Simulation summary

- gahnite (zinc aluminate), (001) plane strained biaxially by -2.4%: PBEsol+U calculated E_g 4.46 eV
- marcasite iron disulfide, (001) plane strained biaxially by -1%: hybrid DFT (HSE06) calculated E_g 2.07 eV
- Ti2CrN3 in P-3m1, trigonal, strained +4.5% in shear between [1-100] and [0001]: DFT (r2SCAN) calculated E_g 0.00 eV
- InGa5P3As3 in Cm, monoclinic, (001) plane strained biaxially by -2.25%: GW (G0W0@PBE) calculated E_g 1.43 eV
- wurtzite aluminum arsenide: r²SCAN+D4 calculated E_g 2.12 eV [observed: AlAs (F-43m): band gap = 2.15 eV (300 K)]
- LaPdFeGe2 in F222, -1.6% biaxial strain in the (001) plane: DFT (PBEsol) calculated E_g 0.00 eV
- SiO2 (silica) in P6_222, hexagonal: PBEsol+D3(BJ) calculated E_g 5.59 eV [observed: SiO2 (phase not stated): band gap = 9.0 eV (indirect)]
- K4ZnP2 in R-3m, rhombohedral: DFT (r2SCAN) calculated E_g 1.27 eV
- Na4OsN2S in P4/mmm, tetragonal: DFT (PBEsol) calculated E_g 0.00 eV
- Ge4SSe3 in Pm, monoclinic, +2% biaxial strain in (001), no Poisson relaxation: rev-vdW-DF2 calculated E_g 1.00 eV [observed: GeS0.25Se0.75 (alloy, Pnma): band gap = 1.27 eV (nanostructure, diffuse reflectance)]
- BaSrHf2O6 in R3m, rhombohedral: HSE03 calculated E_g 5.11 eV
- H2Sb2HfO6 in P-3m1, trigonal, 6 GPa: DFT (LDA) calculated E_g 2.72 eV
- HfSiC2 in P3m1: HSE06@PBE calculated E_g 1.87 eV
- InAlSb2 in P-4m2, -0.75% biaxial strain in the (001) plane: DFT (r2SCAN) calculated E_g 0.96 eV
- CdZnSnO4 in Pmc2_1, orthorhombic, 16 GPa: PW91 calculated E_g 0.79 eV
- ZrSnO4 in Cmmm, orthorhombic, -3% biaxial strain in (010), no Poisson relaxation: hybrid DFT (HSE06) calculated E_g 4.39 eV
- GeSe (germanium selenide), nanosheet, uniaxial strain of +1.6% parallel to the shortest primitive vector: WC calculated E_g 0.89 eV
- In3GaP3Sb in Pmm2: DFT (r2SCAN) calculated E_g 0.22 eV
- AgSbTi2O6 in R3, rhombohedral, -2.25% biaxial strain in (0001), no Poisson relaxation: LDA+U (remark: doubtful: it relaxed to a cell whose proportions differ from the given one's by over 8%) calculated E_g 1.77 eV
- vacancy-ordered double perovskite cesium hexachloroplumbate(IV), under uniaxial strain of +2.25% in the [111] direction, other dimensions fixed: HSE06@PBE calculated E_g 2.58 eV
- MnSbSe2I in C2/m, spins alternating (001) planes: hybrid DFT (HSE06) calculated E_g 1.60 eV
- cubic BaTiO3 in Pm-3m: GW (G0W0@PBE) calculated E_g 3.05 eV [observed: band gap = 3.41 eV (thermal gap from high-temperature equilibrium conductivity (above 600 C), conductivity minimum vs PO2)]
- GaInO3 in R32, rhombohedral, uniaxial strain ∥ [0001]: +0.75%: DFT (r2SCAN) calculated E_g 2.30 eV [observed: unstrained GaInO3 (β-Ga2O3 type, C2/m): band gap = 3.3 eV (approximate)]
- CdInAlO4 in R3m, -1% uniaxial strain along [0001]: DFT (PBEsol) calculated E_g 1.09 eV
- InAl2Sb3 in P1, triclinic, uniaxial strain ∥ [001]: +1.5%: r²SCAN+D3(BJ)-ATM calculated E_g 1.07 eV
- MoVTe2Se2 in P3m1: rev-vdW-DF2 calculated E_g 0.00 eV
- SnGeSeTe in Pm, monoclinic, strained +5.4% in shear between [100] and [010]: GW (G0W0@PBEsol) calculated E_g 0.61 eV
- InCoO3 in Pm-3m, cubic: DFT (PBEsol) calculated E_g 0.00 eV
- AuAgCo2In2 in P-6m2: DFT (PBEsol) (remark: not the ground state) calculated E_g 0.00 eV
- SnZnO2 in P4mm: optB88-vdW calculated E_g 1.53 eV
- HfW3S4O4 in Cmmm, orthorhombic, (001) plane strained biaxially by -0.75%: DFT (PBE) calculated E_g 0.00 eV
- RuSe2 (ruthenium diselenide) in Pnnm, orthorhombic: GW (G0W0@PBE) calculated E_g 0.59 eV [observed: RuSe2 (Pa-3): band gap = 0.9 eV]